{"formula": "cubic ordered Zr0.75Ti0.25O2", "sg": "#215", "xc": "MACE-MPA-0 (machine-learned potential)", "enthalpy of formation [eV/atom]": -3.41}
{"formula": "TiZnNi6", "sg": "Cmmm", "xc": "SevenNet-0 (machine-learned potential)", "mean atomic volume [Å3/atom]": 11.5}
{"formula": "monoclinic Ba2BiNbO6", "sg": "#12", "case": "uniaxial [001] strain of +0.8%", "xc": "revM06", "calculated minimum direct band gap [eV]": 4.957, "experiment": "Ba2BiNbO6 (double perovskite, R-3): smallest direct gap 3.24 eV (film, UV-vis transmission and reflection)"}
{"formula": "tetragonal Au3Ni", "sg": "#123", "case": "-4.5% equibiaxial strain in (001), other strain components zero", "xc": "MACE-MPA-0 (machine-learned potential)", "remark": "without LO-TO splitting", "ω_max(Γ) [cm-1]": 238}
{"formula": "orthorhombic ordered Mg0.25Hg0.5Zn0.25Te", "sg": "#25", "xc": "PET-MAD-S 1.6 (machine-learned potential)", "ΘD (elastic) [K]": 159.5}
{"formula": "orthorhombic ordered In0.25Ga0.25Al0.5P", "sg": "#38", "xc": "PET-OMAD-S (machine-learned potential)", "arithmetic mean of the Voigt and Reuss shear moduli [GPa]": 37.76, "VRH Young's modulus [GPa]": 97.32, "isotropic Poisson ratio (VRH)": 0.289, "HV (empirical estimate) [GPa]": 5.701, "speed of sound (longitudinal, polycrystalline) [km s⁻¹]": 6.034, "polycrystalline shear wave velocity [km s⁻¹]": 3.288}
{"formula": "monoclinic LuRb2S4Sc", "sg": "#10", "xc": "r²SCAN", "calculated minimum direct band gap [eV]": 2.288}
{"formula": "orthorhombic Ag2GeHgSe2Te2", "sg": "#42", "xc": "GGA-PBEsol", "arithmetic mean of the Voigt and Reuss shear moduli [GPa]": 13.73, "VRH Young's modulus [GPa]": 37.75, "isotropic Poisson ratio (VRH)": 0.375, "speed of sound (longitudinal, polycrystalline) [km s⁻¹]": 3.233, "polycrystalline shear wave velocity [km s⁻¹]": 1.446, "ΘD (elastic) [K]": 158.9}
{"formula": "HgBiP", "sg": "R3m", "xc": "DFT-LDA", "remark": "doubtful: it includes the strain energy of another functional's geometry", "enthalpy of formation [eV/atom]": 0.17}
{"formula": "triclinic Cd2PPbSb3Sn", "sg": "#1", "xc": "DFT-LDA", "remark": "without LO-TO splitting", "ω_max(Γ) [cm-1]": 302}
{"formula": "rhombohedral GeH6K2O6", "sg": "#148", "xc": "DFT-LDA", "calculated minimum direct band gap [eV]": 4.205}
{"formula": "antiperovskite InNSc3", "case": "uniaxial [110] strain of -1.2%", "xc": "HISS", "calculated energy gap [eV]": 0.00}